In the lab, LaFeO3 (Pnma) shows a volume of 12.11 Å³/atom (diffraction).
Q: What does r2SCAN+U give for orthorhombic LaFeO3 (space group Pnma)?
A: The atomic volume is 12 Å^3/atom.

Task: estimate the AM05 result for dioptase (CuSiO3·H2O).
Answer: spin magnetic moment of Cu 0.58 μ_B

Experimentally, Tl2TeI6 (P21/c) has a = 7.765, b = 8.174, c = 13.756 Å (X-ray powder diffraction, on the paper's own axes).
Task: estimate the r²SCAN result for monoclinic Tl2TeI6 (space group P21/c, no. 14).
Answer: a 7.861 Å, b lattice parameter 8.545 Å, lattice constant c 13.727 Å and β angle 124.23 degrees

Q: What does HSEsol give for C15 ZrV2 (space group Fd-3m)?
A: The magnetization M is 0.1 Bohr magnetons per atom.

Q: What does PBE give for CaFe4Sb12 skutterudite?
A: The magnetization M is 0.1 Bohr magnetons per atom.

In the lab, K2Zn(CN)4 (Fd-3m) shows a = 12.529 Å.
Q: What does vdW-DF3-opt2 give for cubic K2Zn(CN)4 (potassium zinc cyanide) (space group Fd-3m, no. 227)?
A: The a is 12.437 Å.

Q: What does PBE0 give for corundum-type Mg4Ta2O9 (space group P-3c1, no. 165) (remark: the highest of several in any direction)?
A: The longitudinal optical phonon frequency at the Γ point is 820 cm-1.

Q: What does PBEsol give for hexagonal DyCuGe (space group P63mc, no. 186)?
A: The sound velocity, longitudinal is 4.52 km s⁻¹, the S-wave velocity V_S is 2.65 km s⁻¹ and the T_D is 330 K.

Experiment gives LiTaO3 (R3c) a band gap of 4.8 eV (powder, UV-vis diffuse reflectance).
Task: estimate the HSE06 result for ferroelectric lithium tantalate (space group R3c, no. 161) (using the r²SCAN-relaxed structure).
Answer: calculated energy gap 5.4 eV

Measurements on SrO (Fm-3m) find a band gap of 5.9 eV (rock-salt).
Q: What does DD-RSH-CAM with spin-orbit coupling give for rock-salt SrO (space group Fm-3m) (on the r2SCAN structure)?
A: The calculated energy gap is 6.4 eV.

Task: estimate the r2SCAN+rVV10 result for triclinic Tl4Nb2S11 (space group P-1, no. 2).
Answer: a 7.724 Å, b lattice parameter 8.868 Å, lattice constant c 13.224 Å, interaxial angle alpha 72.87 degrees, β angle 88.82 degrees and lattice angle γ 85.92 degrees

In experiments on Co3O4 (Fd-3m), the ordered moment is 3.26 μB (spinel, for Co, 4.2 K, Co2+ on tetrahedral A sites).
Q: What does LDA give for Co3O4 (space group Fd-3m)?
A: The spin magnetic moment of Co is 1.85 μ_B.

In the lab, HgCl (I4/mmm) shows a highest zone-centre phonon of 275 cm⁻¹ (Raman scattering).
Task: estimate the PBE result for calomel (mercury(I) chloride) (remark: without LO-TO splitting).
Answer: maximum zone-center phonon frequency (no LO-TO splitting) 273 cm-1

Experiment gives EuSe (Fm-3m) a saturation moment per atom of 3.5 μB.
Q: What does r2SCANh give for rock salt europium(II) selenide?
A: The magnetization M is 3.5 Bohr magnetons per atom.

In experiments on Mn5Si3 (P63/mcm), the ordered moment is 2.3 μB (for Mn, the largest of the sites' moments).
Task: estimate the r²SCAN result for D8₈ Mn5Si3.
Answer: spin magnetic moment of Mn 3.25 μ_B

Q: What does BEEF-vdW give for cubic Laves phase LuAl2 (space group Fd-3m, no. 227)?
A: The formation energy is -0.5 eV atom⁻¹.

Experiment gives ScAlO3 (Pnma) a shear modulus of 140 GPa (perovskite, isotropic aggregate).
Q: What does HSEsol give for orthorhombic perovskite scandium aluminate?
A: The isotropic modulus of rigidity is 137 GPa, the tensile modulus (isotropic) is 345 GPa, the orientation-averaged Poisson's ratio is 0.260, the single-crystal elastic constant C11 is 485 GPa, the single-crystal elastic constant C12 is 167 GPa and the single-crystal elastic constant C13 is 149 GPa.

Measurements on Na2MoO4 (Fd-3m) find a formation enthalpy of -364 kcal/mol (298 K).
Task: estimate the r2SCAN+D4 result for alpha-sodium molybdate.
Answer: formation energy -2.3 eV atom⁻¹

Q: What does revPBE+D3 give for 1T-vanadium diselenide (remark: without LO-TO splitting)?
A: The maximum zone-center phonon frequency (no LO-TO splitting) is 359 cm-1.

Q: What does B3LYP give for tetragonal Zr2Co (space group I4/mcm, no. 140) (remark: in its own antiferromagnetic order)?
A: The magnetization M is 0.0 Bohr magnetons per atom.

As measured, Os (P63/mmc) has a bulk modulus of 372.65 GPa (298 K).
Q: What does MS2 give for hexagonal Os (osmium) (space group P63/mmc, no. 194)?
A: The bulk modulus B_0 is 448 GPa.

When MgAg (Pm-3m) is measured, the formation enthalpy is -9.2 kcal/mol (298 K).
Q: What does BLYP give for B2 MgAg?
A: The formation energy is -0.3 eV atom⁻¹.

In experiments on Ca(OH)2 (P-3m1), the C33 is 33.6 GPa (portlandite, single crystal, Brillouin spectroscopy), the C44 is 12 GPa (single crystal, Brillouin scattering) and the C66 is 35 GPa (portlandite, single crystal, Brillouin spectroscopy).
Q: What does PBE0 give for trigonal Ca(OH)2 (slaked lime) (space group P-3m1, no. 164)?
A: The single-crystal elastic constant C33 is 28.2 GPa, the single-crystal elastic constant C44 is 8.8 GPa and the single-crystal elastic constant C66 is 35.8 GPa.

Task: estimate the vdW-DF-cx result for clinopyroxene LiCrGe2O6 (space group P21/c, no. 14).
Answer: calculated energy gap 1.9 eV